{"formula": "ordered Hf2OsAl1.5In1.5", "sg": "P-6m2", "case": "superlattice period 1 + 1", "xc": "PET-OMAD-S (machine-learned potential)", "incompressibility [GPa]": 142}
{"formula": "CuAu-type CuInS2", "expt.": "CuInS2 (I-42d): bulk modulus 75 GPa", "xc": "PBEsol+D3(BJ)", "incompressibility [GPa]": 83}
{"formula": "Au4In4BiSb", "sg": "P-3m1", "case": "1 + 1 superlattice", "xc": "PET-MAD-S 1.6 (machine-learned potential)", "incompressibility [GPa]": 67}
{"formula": "Sc4Ru2LiCu", "sg": "P4/mmm", "case": "superlattice period 1 + 1", "xc": "PET-OMat-S (machine-learned potential)", "incompressibility [GPa]": 98}
{"formula": "Zr2CN", "sg": "P4/mmm", "case": "superlattice period 1 + 1", "xc": "r2SCAN", "incompressibility [GPa]": 248}
{"formula": "ordered Mo0.5W0.5Al5", "sg": "P312", "case": "superlattice period 1 + 1", "xc": "PET-OMat-S (machine-learned potential)", "incompressibility [GPa]": 143}
{"formula": "LaYTa2O8", "sg": "Cm", "case": "superlattice period 1 + 1", "xc": "SevenNet-l3i5 (machine-learned potential)", "incompressibility [GPa]": 109}
{"formula": "HfZrCu2Sn4", "sg": "P4mm", "xc": "PET-OMat-S (machine-learned potential)", "incompressibility [GPa]": 92}